Calculations on triclinic MnRbO2 (P1) with PBE+U yield a magnetic moment of 0.0 μB per atom. Calculations on L12 Ni3Mn (Pm-3m) with DFT-r2SCAN yield a magnetic moment of 1.4 μB per atom. Experimentally, it has a saturation moment per atom of 1.02 μB (atomically ordered). Calculations on orthorhombic Rh8Eu3C6 (Fmmm) with PBE+U yield a magnetic moment of 1.2 μB per atom. Calculations on Nd2O2Se (P-3m1) (+2% biaxial strain in the (0001) plane, other dimensions held) with DFT-PBE yield a magnetic moment of 1.2 μB per atom. With revTPSS, we obtain for bcc Fe (Im-3m) (+3% (001) biaxial strain) a magnetic moment of 2.2 μB per atom. In experiments on unstrained Fe (Im-3m), the saturation moment per atom is 2.22 μB (bulk). Calculations on MnZn (Pm-3m) (+2% biaxial strain in the (110) plane, other dimensions held) with DFT-r2SCAN yield a magnetic moment of 1.9 μB per atom. Calculations on monoclinic VHfN2F2 (Pm) (shear strain of +0.75% between the [100] and [010] directions) with DFT-PBEsol yield a magnetic moment of 0.2 μB per atom. With DFT-PBEsol, we obtain for orthorhombic Ni2FeMn (Pmmm) (-1% (100) biaxial strain) a magnetic moment of 1.8 μB per atom. Calculations on NiPtCo (P3m1) with DFT-PBEsol (remark: not the ground state; doubtful) yield a magnetic moment of 0.0 μB per atom. Calculations on a two-dimensional crystal of VSe2 with DFT-r2SCAN (remark: doubtful) yield a magnetic moment of 0.4 μB per atom. Calculations on FeNi (Pmmn) (on the lattice of PdNi) with DFT-PBEsol yield a magnetic moment of 1.7 μB per atom. Experiment gives unstrained Fe0.5Ni0.5 (alloy, Fm-3m) a saturation moment per atom of 1.65 μB (magnetisation). With DFT-r2SCAN, we obtain for oxygen-deficient perovskite Mn2Ca2O5 a magnetic moment of 0.9 μB per atom. With AM05, we obtain for trigonal CrAgTe2 (P-3m1) a magnetic moment of 0.8 μB per atom. With DFT-PBEsol, we obtain for hexagonal CoAlY2O6 (P-6m2) (keeping the Y2MnCoO6 lattice) a magnetic moment of 0.2 μB per atom. Calculations on cubic Fe4ScY (F-43m) (-1% (001) biaxial strain) with DFT-PBEsol yield a magnetic moment of 0.9 μB per atom. Calculations on MnSe (R-3m) with LAK yield a magnetic moment of 0.0 μB per atom.